{"compound": "zinc metasilicate ilmenite", "measured": "ZnSiO3 (C2/c): volume = 11.05 Å³/atom (diffraction)", "method": "HSE06", "cell volume per atom [Å^3/atom]": 9.0}
{"compound": "Ca3 P4 Ru4 Sr1", "space_group": "I4mm", "method": "optB88-vdW", "average DOS within approximately ±0.4 eV of the Fermi level [states/eV per atom]": 0.582}
{"compound": "ordered Cd0.75Zn0.25Se", "space_group": "R3m", "system": "external pressure of 4 GPa", "method": "HSE06", "unit-cell parameter a [Å]": 4.161, "c-axis lattice parameter [Å]": 41.19, "ρ_calc [g/cm³]": 5.795, "mean nearest-neighbour distance [Å]": 2.532, "shortest Se nearest-neighbour distance [Å]": 2.419, "first-shell Se bond distance (max.) [Å]": 2.599}
{"compound": "ordered MgSe0.5Te0.5", "space_group": "I-42d", "system": "biaxially strained by +2.4% in the (001) plane, cell otherwise fixed", "method": "HSE06", "calculated smallest direct gap [eV]": 2.955}
{"compound": "Be2 Li3 Na1 S4", "space_group": "Cm", "system": "external pressure of 4 GPa", "method": "PET-OMAD-S (machine-learned potential)", "min. optical phonon freq. at Γ (imag. as negative) [cm-1]": 137.9}
{"compound": "Cu1 Ni6 Ta1", "space_group": "P-6m2", "method": "PET-OMat-S (machine-learned potential)", "formation energy per atom [eV atom⁻¹]": -0.14}
{"compound": "Hf2 Ni1 Zr1", "space_group": "P4/mmm", "method": "PBEsol", "remark": "doubtful", "λep": 0.538}
{"compound": "Ca2Pt3Sn", "space_group": "R-3m", "method": "r2SCAN", "average DOS within approximately ±0.2 eV of the Fermi level [states/eV per atom]": 0.447, "free-carrier plasma energy averaged over all directions [eV]": 5.100, "in-plane Drude plasma frequency [eV]": 4.034, "c-axis Drude plasma frequency [eV]": 6.744, "orientationally averaged ρλ figure of merit [10⁻¹⁶ Ω m²]": 13.10, "bulk resistivity × MFP, basal plane [10⁻¹⁶ Ω m²]": 18.76}